Computed values

1. PdTe2 (P-3m1), (11-20) surface, 10.1 Å film: PBE work function 4.63 eV
2. AgCuIn4 (I422), (100) facet, film thickness 10.3 Å: PBE work function 3.87 eV
3. half-Heusler MgCuBi, (110) facet, film thickness 9.0 Å: PBE+D3(BJ) work function 3.92 eV
4. Al2CoCu (P4/mmm), (110) facet, film thickness 4.0 Å: r²SCAN work function 4.74 eV
5. CaSb2 (P2_1/m), (010) facet, film thickness 8.6 Å: r²SCAN work function 4.00 eV
6. hcp Cu, (0001) facet, film thickness 10.5 Å: vdW-DF-cx work function 4.93 eV [experiment: Cu (Fm-3m): work function 4.4 eV (clean surface)]
7. 4H-Ag (P63/mmc), (0001) surface, 4.7 Å film: LDA work function 4.97 eV [experiment: Ag (Fm-3m): work function 4.52 eV]
8. NdAu2Si2 (I4/mmm), (100) facet, film thickness 4.3 Å: PBEsol (remark: not the ground state) work function 4.17 eV
9. rhombohedral GeSe (R3m), atomically thin sheet, 3 layers thick: rev-vdW-DF2 (remark: doubtful) work function 5.40 eV [experiment: GeSe (Pnma): work function 5.27 eV (photoemission)]
10. CsCl-type NiMn, (110) facet, film thickness 8.1 Å: vdW-DF2 work function 4.39 eV
11. Ni (Fm-3m), (111) surface, 5.9 Å film: PBE work function 4.98 eV [experiment: work function 5.35 eV (fcc, single crystal, (111) face, photoemission)]
12. GeBi2Te4 (R3m), atomically thin sheet, 2 layers thick: LDA (remark: doubtful) work function 5.45 eV
13. W3Ge2Si4, (100)-oriented slab, ~12 Å thick ({112} of the parent tetragonal lattice), outermost Si replaced by Ta: LDA work function 3.85 eV
14. Pt2AgZn (P4/mmm), (110) surface, 4.0 Å film: PBE work function 5.04 eV
15. PdAu2 (I4/mmm), (001) facet, film thickness 11.8 Å: LDA work function 5.65 eV
16. NaAgCo2O4 (C2/m), (010) surface, 4.3 Å film: PBE work function 3.93 eV
17. Ti, (10-10)-oriented slab, about 13 Å thick, with aluminum in place of the outermost titanium: WC work function 4.42 eV
18. vaesite (NiS2), (001) facet, film thickness 5.5 Å: r²SCAN work function 5.13 eV
19. half-Heusler MgCuSn, (110) facet, film thickness 8.7 Å: LDA work function 4.49 eV
20. LaNi2Si2 (I4/mmm), (100) surface, 4.1 Å film: PBEsol work function 3.86 eV
21. HfTiGe2Si2 (C2), (100) surface, 8.8 Å film: PBE work function 4.11 eV
22. Ti5C2N3 (C2/m), (100) surface, 13.4 Å film: PBEsol work function 3.27 eV
23. orthorhombic TiNiSi, (100) facet, film thickness 12.3 Å: PBE work function 4.69 eV
24. WGeSi (Cmcm), (010) facet, film thickness 8.1 Å: PBE work function 4.37 eV
25. Al (Fm-3m), (110) surface, 17.0 Å film: rSCAN work function 4.12 eV [experiment: work function 4.28 eV (fcc, (110) face)]
26. CrMo3C2N2 (P-6m2), (11-20) facet, film thickness 5.6 Å: r²SCAN (remark: doubtful) work function 4.10 eV
27. Fe2P-type Pd2Si, (10-10) facet, film thickness 11.1 Å: r²SCAN work function 4.76 eV [experiment: Pd2Si (P-62m): work function 5.1 eV]
28. Cd2AsBr (R3m), sheet, 2 layers: PBE+D3(BJ) (remark: doubtful) work function 4.53 eV
29. TiVSi4 (P2_1/m), (010) facet, film thickness 3.6 Å: PBE work function 4.42 eV
30. BaFe2PAs (I4mm), (100) facet, film thickness 7.7 Å: r²SCAN (remark: doubtful) work function 3.79 eV
31. 6R-TaSe2 (R3m), sheet, 3 layers: r²SCAN (remark: doubtful) work function 4.81 eV [experiment: TaSe2 (P63/mmc): work function 5.5 eV (film, 4 layers, in-situ ultraviolet photoemission)]
32. B27 TiSi, (100) facet, film thickness 12.9 Å: optB86b-vdW work function 3.16 eV